First-principles data

With r2SCAN+D4, we obtain for LiBi3O6 (R3) a magnetic moment per atom of 0.00 μB/atom.
Calculations on GdZn (Pm-3m) with DFT (r2SCAN) yield an E_form of -0.35 eV atom⁻¹.
Calculations on RbBF4 (I-4) with r2SCAN+rVV10 yield a mean atomic volume of 14.0 Å³ per atom. Measurements on RbBF4 (Pnma) find a volume of 15.61 Å³/atom (diffraction).
Calculations on KPaO3 (Fd-3m) with hybrid DFT (HSE06) yield a computed band gap Eg of 4.19 eV.
Calculations on KBa2Tl (Fm-3m) with DFT (r2SCAN) yield an E_form of -0.16 eV atom⁻¹.
Calculations on Cs4Sn5 (I4) with r2SCAN+rVV10 yield an E_form of -0.25 eV atom⁻¹.
Calculations on CrTi2O5 (Cc) with r2SCAN+U yield a volumetric mass density of 4.48 g cm⁻³.
With hybrid DFT (HSE06), we obtain for Tm2S3 (R-3) (remark: 4f levels left out) a computed direct band gap of 3.59 eV.
Calculations on NaLi2As (Pnma) with r2SCAN+rVV10 yield a magnetic moment per atom of 0.00 μB/atom.
With DFT (r2SCAN), we obtain for LiMn2F6 (C2/c) a maximum local magnetic moment of 4.09 Bohr magnetons, a magnetization of 0.00 T and a magnetic energy difference ΔE = E_other − EFM (lowest-energy other order) of -4 meV per magnetic atom.
Calculations on NaCuO2 (C2/m) with DD-r2SCANH with spin-orbit coupling yield an Eg^dir − Eg (DD-r2SCANH) of 0.41 eV.
Calculations on TlInTeSe (Ima2) with hybrid DFT (HSE06) yield a computed band gap Eg of 1.01 eV.